Computed values

Formula; Space group; System; Functional; Remark; Highest-frequency Γ mode without LO–TO splitting [cm⁻¹]; experiment
cubic Cr3 Fe1; No. 223; -; HSE06 hybrid DFT; "doubtful; without LO-TO splitting"; 314; -
monoclinic Ca3 Cd2 Ge4; No. 12; -; SevenNet-0 (machine-learned potential); without LO-TO splitting; 192; -
tetragonal Al1 Ga1 N4 Sc2; No. 82; -1.5% uniaxial strain parallel to [110]; DFT (PBEsol); without LO-TO splitting; 646; -
tetragonal Al1 B1 N2; No. 115; -3% equibiaxial strain in (110); DFT (PBEsol); without LO-TO splitting; 1088; -
trigonal C2 Nb1 Zr1; No. 164; -; HSE06 hybrid DFT; without LO-TO splitting; 710; -
rhombohedral Al4 In1 N8 Sb3; No. 160; -; PET-OMat-S (machine-learned potential); without LO-TO splitting; 740; -
tetragonal Ca2 Co1 Cu2 O2 S2; No. 139; -; MACE-MPA-0 (machine-learned potential); "doubtful: it relaxed to a cell whose proportions differ from the given one's by over 8%; without LO-TO splitting"; 537; -
orthorhombic Nb8 Pd1; No. 69; -; GFN1-xTB (tight binding); without LO-TO splitting; 168; -
hexagonal Ga1 Mg4 Pb1 Pt2; No. 187; -; MACE-MPA-0 (machine-learned potential); without LO-TO splitting; 312; -
tetragonal Cu2 S2 Sr1; No. 139; -; r2SCAN meta-GGA; without LO-TO splitting; 305; -
orthorhombic Co2 Rh3; No. 65; -; PET-OMat-S (machine-learned potential); without LO-TO splitting; 303; -
C3NH5I; -; sheet, fixed C3NH5Br cell; HSEsol; without LO-TO splitting; 3205; -
NaC9H7O7; P-1; -; r2SCAN meta-GGA; without LO-TO splitting; 3606; -
C5H3ClN2O2; P1; at 8 GPa; MACE-MPA-0+D3(BJ) (machine-learned potential); without LO-TO splitting; 3251; -
Rb2Sn2SbBi; P3m1; -; DFT (PBEsol); without LO-TO splitting; 167; -
KIn6; Pm-3m; -; DFT-LDA; without LO-TO splitting; 250; -
Ba2Ni4Sn3Bi; P-4m2; -; PET-OMat-S (machine-learned potential); without LO-TO splitting; 176; -
hexagonal Mg5 Sr1; No. 191; -; BLYP; without LO-TO splitting; 276; -
triclinic C5H9F4Hg2NO2; No. 1; -; rVV10; without LO-TO splitting; 3209; -
rhombohedral Te4 Ti3; No. 148; -; DFT (PBEsol); without LO-TO splitting; 281; -
orthorhombic Ni3 Pd3 V2; No. 69; -; MACE-MPA-0 (machine-learned potential); without LO-TO splitting; 265; -
orthorhombic Cd3 Ni6 Ta1 V2; No. 65; -; PET-OMat-S (machine-learned potential); without LO-TO splitting; 257; -
monoclinic Ca2 Ge2 Ni3 P2 Pd1; No. 5; -; PET-OMat-S (machine-learned potential); without LO-TO splitting; 321; -
monoclinic C10H6B2F4N4; No. 12; at 6 gigapascals; r2SCAN+D3(BJ); without LO-TO splitting; 3534; -
tetragonal Co1 Pt2 Sc3; No. 123; -; MACE-MPA-0 (machine-learned potential); without LO-TO splitting; 266; -
rhombohedral O6 Sn1 Sr1 Ti2; No. 146; -; MACE-MPA-0 (machine-learned potential); "doubtful: it relaxed to a cell whose proportions differ from the given one's by over 8%; without LO-TO splitting"; 644; -
tetragonal Ag3 Bi1 Se4; No. 121; -; PET-OMat-S (machine-learned potential); without LO-TO splitting; 164; -
AgSc2AsSe2; I-4m2; -; WC; without LO-TO splitting; 275; -
hexagonal Al1 Ir1 Lu1; No. 189; -; r2SCAN meta-GGA; without LO-TO splitting; 334; -
Sr3PbS4; P4/mmm; -; r2SCAN meta-GGA; without LO-TO splitting; 243; -
tetragonal C1 S2; No. 136; at 0.5 gigapascals; PET-OMAD-S+D3(BJ) (machine-learned potential); without LO-TO splitting; 1515; C1 S2 (Cmce) at ambient pressure: highest zone-centre phonon = 1530 cm⁻¹ (ATR infrared)
In7Te; Fm-3m; -; MACE-MPA-0 (machine-learned potential); without LO-TO splitting; 97; -